DFT results

DFT-HSE06 run on rock-salt calcium telluride finished: magnetization M = 0.00 Bohr magnetons per atom
r2SCANh run on InAlP2 in Pna21 finished: calculated band-gap energy = 2.62 eV; vs experiment: Al0.5In0.5P (alloy, F-43m): smallest direct gap = 2.69 eV (film, 5 K)
DFT-r2SCAN run on Pb₃Bi in P-6m2 finished: magnetization M = 0.00 Bohr magnetons per atom
DFT-HSE06 run on BaCaMgTe2Se in Cmcm finished: calculated min. direct gap = 2.48 eV
r2SCAN+U run on NaMnB₂O₅ in P-1 finished: calculated density = 3.17 g/cm^3, formation energy with respect to competing phases = 62 meV/atom
DFT-r2SCAN run on LiLa₂RuO₆ in R-3 finished: formation energy per atom = -2.70 eV atom⁻¹
r2SCAN+U run on BaMn3O4 in Ama2 finished: calculated density = 4.92 g/cm^3, formation energy with respect to competing phases = 97 meV/atom
r2SCAN+U+rVV10 run on CsW₂Cl₇ in P4₂/mmc finished: magnetization M = 0.00 Bohr magnetons per atom
r2SCAN+rVV10 run on WMoCl₆ in P1 finished: maximum on-site magnetic moment = 1.37 Bohr magnetons, Js = 0.00 T
DFT-PBE run on K₂LiBO₃ in C2 finished: volume = 14.1 Å³/atom; vs experiment: volume = 13.66 Å³/atom (diffraction)
DFT-r2SCAN run on ScNiGeSi in Cmcm finished: magnetization M = 0.00 Bohr magnetons per atom
PBE+U run on MnV₂O₆ (manganese metavanadate) in C2/m finished: calculated density = 3.28 g/cm^3
r2SCAN+D4 run on Ra₂P₂PoS₅ in P-1 finished: calculated min. direct gap = 2.07 eV
r2SCAN+U run on K4Ba3V4O15 in R-3m finished: calculated min. direct gap = 3.47 eV
DFT-r2SCAN run on Y₂ScB₄N in P6₃/mmc finished: calculated band-gap energy = 0.00 eV
r2SCAN+rVV10 run on TlGaAlF₇ in C2/m finished: magnetization M = 0.00 Bohr magnetons per atom
r2SCAN+rVV10 run on Ba2YAlSe5 in P21/m finished: formation energy per atom = -1.96 eV atom⁻¹
DFT-r2SCAN run on CsCuO in Cmcm finished: calculated density = 4.51 g/cm^3, formation energy with respect to competing phases = -57 meV/atom, cohesive energy = 3.54 eV atom⁻¹
DFT-r2SCAN run on Zr₃Co₃Ga₃H₂ in P-62m finished: maximum on-site magnetic moment = 1.01 Bohr magnetons, Js = 0.07 T, modulus of the electron spin polarization P(EF) = 15 %, lowest energy among non-FM spin configurations, referenced to FM = 9 meV per magnetic atom
DFT-r2SCAN run on Er₃NiAl₃Si₂ in P-62m finished: calculated density = 7.08 g/cm^3, formation energy with respect to competing phases = -35 meV/atom, electronic DOS g(EF) = 0.38 per eV per atom
r2SCAN+rVV10 run on Tl₆PtI₄ in Im-3m finished: calculated band-gap energy = 0.75 eV
DFT-r2SCAN run on Th₄Ni₄Si₇ in Cmcm finished: magnetization M = 0.00 Bohr magnetons per atom
DD-r2SCANH run on geikielite (magnesium titanate) finished: calculated band-gap energy = 6.18 eV; vs experiment: band gap = 3.7 eV (298 K)
r2SCAN linear response run on NaFeO₂ (sodium ferrite) in Pmc2₁ finished: width of the magnon spectrum calculated by linear response = 157 meV, Weiss constant θ from linear-response Jij = -1364 K, linear-response magnon speed = 50.5 km s⁻¹
r2SCAN+U run on V₂(PO₄)₂F₃ in I4mm finished: calculated density = 2.70 g/cm^3, formation energy with respect to competing phases = 42 meV/atom
DFT-PBE run on CsCa₄Bi₃ in P4/mmm finished: formation energy per atom = -0.72 eV atom⁻¹
DFT-PBE run on Nb₂As in P6₃/mmc finished: formation energy per atom = -0.20 eV atom⁻¹
DFT-r2SCAN run on RbNaSiF₆ in F-43m finished: calculated density = 3.16 g/cm^3, formation energy with respect to competing phases = 30 meV/atom, cohesive energy = 4.66 eV atom⁻¹
DFT-HSE06 run on scheelite hafnium germanate finished: formation energy per atom = -2.68 eV atom⁻¹
r2SCAN with spin-orbit coupling run on Cs₂MgSn in Cmcm finished: electronic band gap Eg at the r²SCAN+SOC level = 0.55 eV
r2SCAN+rVV10 run on Mn2SeS in R-3m finished: spin polarisation of the current along its most favourable direction = 0.0 %, largest altermagnetic band splitting = 0.00 eV, mean altermagnetic spin-splitting energy ⟨ΔE⟩ = 0.000 eV
DFT-HSE06 run on calcite-type gallium borate finished: calculated band-gap energy = 6.21 eV